First-principles data

With PET-OMAD-S (machine-learned potential), we obtain for In replacing Mo (site 1 of 3) in TiMoN2 [P-6] (1/9 substitution) a substitution energy of 3.38 eV.
Experimentally, bulk LiBr (Fm-3m) has a band gap of 7.6 eV. With revPBE+D3(BJ), we obtain for the (001) surface of rock-salt LiBr [Fm-3m] (16.2 Å film) a calculated electronic band gap of 5.30 eV.
With GGA-PBE, we obtain for the (1 0 0) face of MoSi2-type Hf2Cu (film thickness 6.3 Å) a work function of 3.45 eV.
Calculations on Cu2ScGaO4 [P-3m1] with SevenNet-0 (machine-learned potential) yield a C44 of 15.73 GPa and a Poisson's ratio (Voigt–Reuss–Hill average) of 0.373.